formula  space group  system  functional  remark  volume [Å³/atom]  lab value
ZnRh2CaSi  I4mm  at 5 GPa  PBEsol  -  16  -
3R-silver indium oxide  -  -2% [11-20] uniaxial strain  rSCAN  -  15  unstrained AgInO2 (R-3m): volume = 14.63 Å³/atom (diffraction)
RbCsH2I4  I422  -  r2SCAN+D4  -  40  -
AlB3P2Sb2  Cmm2  at 3 GPa  LDA  -  16  -
wurtzite InN  P63mc  -  rev-vdW-DF2  -  16  volume = 15.39 Å³/atom (diffraction)
Sn4Rh4CaSr  Cmmm  +3% [001] uniaxial strain  HSE12s  -  22  -
AlIn4PAs4  Imm2  +1% [100] uniaxial strain  PBEsol  -  27  -
PtCo4Hf  F-43m  -  r2SCAN  -  13  -
Ti3Mg5  Pmmm  -  TM  -  20  -
Al2Cu2TeSeS2  P1  -  HSE06  -  22  -
BiRbFr2H5F  I4mm  -  HSE06  -  25  -
rhombohedral AlBiO3  R3c  +0.8% (11-20) biaxial strain  optB88-vdW  -  12  -
Al2Mg3Se6  R3  -  HSE06  -  27  -
Zn7Se2S4Te  Cm  -  PET-OMAD-S (machine-learned potential)  -  21  -
InGaAl3N5  Imm2  -  PET-OMat-S+D3(BJ) (machine-learned potential)  -  9  -
PdY2Te  R-3m  -  GAM  -  28  -
Sr4Bi2O  I4mm  -  r2SCAN  -  32  -
W2Se3Te  P3m1  -1.5% biaxial strain in the (0001) plane  optB88-vdW  -  22  -
In3NAs2  P3m1  -2% (10-10) biaxial strain  LDA  -  23  -
ordered MoGe0.5Si1.5  Amm2  -  MS-PBEl  -  14  -
SnSrK2S4  I-42m  -  PBEsol  -  26  -
GaNaTe2  P-4m2  -  PET-MAD-S 1.6 (machine-learned potential)  -  34  -
InSrB2O6  R-3  -  HSE06  -  13  -
BaSrGe2O6  Fm-3m  -  HSE06  -  11  -
TiZn  P4/nmm  -  r2SCAN  -  15  -
AlIn2Y  P4/mmm  -  PBEsol  -  22  -
CoPt5Fe2  I4/mmm  -  PET-OMat-S (machine-learned potential)  -  14  -
RbBeAs  P-6m2  -  r2SCAN  -  24  -
Au2KPSe4  I222  at 1.5 GPa  SevenNet-l3i5 (machine-learned potential)  doubtful: it relaxed to a cell whose proportions differ from the given one's by over 8%  27  -
Cr2Ta  I41/amd  -  PET-OMat-S (machine-learned potential)  -  14  Cr2Ta (P63/mmc): volume = 14.11 Å³/atom (diffraction)
Rh10ScZr  C2/m  -  PBEsol  -  14  -
Mg2GeS4  Fd-3m  -  r2SCAN  -  20  -